{"formula": "TlNbO3", "sg": "R3m", "xc": "HSE06", "atomic volume [A^3/atom]": 13.9}
{"formula": "orthorhombic Cu2 O3 Sr1", "sg": "No. 59", "xc": "PBEsol", "atomic volume [A^3/atom]": 13.0}
{"formula": "tetragonal Sc1 Sn1 Zn2", "sg": "No. 123", "xc": "SOGGA", "incompressibility [GPa]": 88}
{"formula": "tetragonal Al3 B1 N2 P2", "sg": "No. 115", "case": "+0.8% biaxial strain in the (001) plane", "xc": "optB88-vdW", "atomic volume [A^3/atom]": 13.2}
{"formula": "rhombohedral Ca1 F6 Re1", "sg": "No. 148", "xc": "PBEsol", "lowest q = 0 optical phonon frequency ν_opt (minus sign if imaginary) [cm⁻¹]": 25.79}
{"formula": "beta-V2O5", "case": "-2.4% biaxial strain in the (001) plane", "observed": "unstrained V2O5 (Pmmn): smallest direct gap = 2.3 eV (powder, diffuse reflectance)", "xc": "r2SCAN+D3(BJ)", "computed minimum direct energy gap [eV]": 2.134}
{"formula": "Ba3SnN", "sg": "Pm-3m", "xc": "PBEsol", "density of states within about 0.2 eV of the Fermi energy [states/eV per atom]": 1.313, "intraband plasma frequency ωp (isotropic average) [eV]": 3.011, "direction-averaged ρλ [10⁻¹⁶ Ω m²]": 15.59}
{"formula": "orthorhombic ordered LaAgZn0.5Hg0.5Ga2", "sg": "No. 21", "xc": "MACE-MPA-0 (machine-learned potential)", "formation energy [eV/atom]": -0.47}
{"formula": "ReRh2", "sg": "Cmcm", "xc": "HSE06", "formation energy [eV/atom]": -0.26}
{"formula": "orthorhombic Cl1 O2 Sb1 Sr1", "sg": "No. 63", "xc": "GAM", "εs": 14.2}
{"formula": "trigonal ordered SnSSe0.5Te0.5", "sg": "No. 156", "case": "+1% uniaxial strain along [1-100]", "xc": "MS0", "density of states within about 0.2 eV of the Fermi energy [states/eV per atom]": 0.185}
{"formula": "monoclinic Mg6 S1 Te5", "sg": "No. 6", "xc": "r2SCAN", "computed band gap [eV]": 2.63}
{"formula": "layered hexagonal MgMoN2", "case": "+2% uniaxial strain along [0001], other dimensions held", "xc": "HSE06", "computed band gap [eV]": 1.38}
{"formula": "orthorhombic ordered Ti2BiSb2.5As0.5", "sg": "No. 38", "case": "-2.4% biaxial strain in the (010) plane", "xc": "PET-OMat-S (machine-learned potential)", "lowest q = 0 optical phonon frequency ν_opt (minus sign if imaginary) [cm⁻¹]": 65.30}
{"formula": "orthorhombic N1 V4", "sg": "No. 65", "xc": "PBEsol+DMFT", "largest long-lived d-shell local moment in the paramagnetic state [Bohr magnetons]": 0.151, "max. instantaneous d moment [Bohr magnetons]": 1.875, "quasiparticle mass renormalisation": 1.316}
{"formula": "monoclinic Al1 O4 W1", "sg": "No. 12", "case": "+1% biaxial strain in the (010) plane, other dimensions held", "xc": "PBEsol", "lowest q = 0 optical phonon frequency ν_opt (minus sign if imaginary) [cm⁻¹]": 153.4}
{"formula": "tetragonal Li5 P1 Te1", "sg": "No. 123", "xc": "SCAN", "direction-averaged hole mass mh (harmonic mean) [m_e]": 0.510}
{"formula": "cubic Rh2 Ti1 Zn1", "sg": "No. 225", "xc": "r2SCAN", "density of states within about 0.2 eV of the Fermi energy [states/eV per atom]": 0.140, "intraband plasma frequency ωp (isotropic average) [eV]": 2.410, "direction-averaged ρλ [10⁻¹⁶ Ω m²]": 46.22}
{"formula": "chalcopyrite AgAlSe2", "observed": "band gap = 2.7 eV (powder, diffuse reflectance)", "xc": "HISS", "computed band gap [eV]": 2.79}
{"formula": "VCu2", "sg": "Immm", "case": "on the lattice of VNi2", "xc": "LDA", "computed band gap [eV]": 0.00}
{"formula": "CuSnSb", "sg": "P3m1", "xc": "HSEsol", "lowest q = 0 optical phonon frequency ν_opt (minus sign if imaginary) [cm⁻¹]": 90.97}
{"formula": "CaMg2Bi2", "sg": "P-3m1", "case": "+1.5% biaxial strain in the (0001) plane", "xc": "PBEsol", "remark": "without LO-TO splitting", "top zone-centre optical mode [cm⁻¹]": 229}
{"formula": "tetragonal ordered CdS0.5Se0.5", "sg": "No. 141", "case": "-0.75% biaxial strain in the (001) plane", "xc": "r2SCAN", "energy difference ΔE with respect to the unstrained lattice [meV per atom]": 1.071, "mean biaxial stress (tension positive) [GPa]": -1.078}
{"formula": "L12 TiAl3", "sg": "Pm-3m", "case": "+1% uniaxial strain along [110]", "xc": "PBEsol", "atomic volume [A^3/atom]": 15.5}